First-principles data

At the HSE06 level, Au1 Cs5 O2 Te1 (P4/mmm) shows a volume of 39.3 Å³/atom.
At the r2SCAN level, Cu5S4Te (R3m) shows a density of 5.133 g/cm³, a mean distance to the nearest neighbour of 2.259 Å, a lattice constant a of 3.691 Å, a lattice constant c of 47.17 Å and a mean distance from the Cu site to its 4 nearest neighbours of 2.304 Å.
At the MACE-MPA-0 (machine-learned potential) level, In1 Lu1 S2 (P6_3/mmc) shows a lowest optical phonon at the zone centre (negative if imaginary) of 31.74 cm⁻¹.
According to SCAN, Al4 As1 B2 N4 P1 (Cm) has a mean electron effective mass of 0.32 m_e.
Experiment gives unstrained AlP (F-43m) an electron mobility of 80 cm²/(V s) (295 K, Hall mobility). At the PBEsol on HSE06 bands+SOC level, zinc-blende AlP ((110)-plane biaxial strain: -1%) shows an electron mobility at 300 K (mean over directions) of 611.6 cm²/(V s), an electron mobility at 300 K (in the strained plane, on average) of 478.4 cm²/(V s), an electron mobility at 300 K (normal to the strained plane) of 877.9 cm²/(V s), a hole mobility at 300 K (mean over directions) of 150.1 cm²/(V s), a hole mobility at 300 K (in the strained plane, on average) of 203.2 cm²/(V s) and a hole mobility at 300 K (normal to the strained plane) of 43.80 cm²/(V s).
According to SCAN+rVV10, hexagonal MgB2 has a density of states within about 0.2 eV of the Fermi level of 0.218 states/eV per atom and a mean Fermi velocity of 8.677 10⁵ m/s.
According to MS2, Al1 In1 Se2 (I4/mcm) has a density of states within about 0.4 eV of the Fermi level of 0.111 states/eV per atom.
According to r2SCAN, Co1 Fe3 Pd2 (P4/mmm) has a bulk modulus of 181 GPa.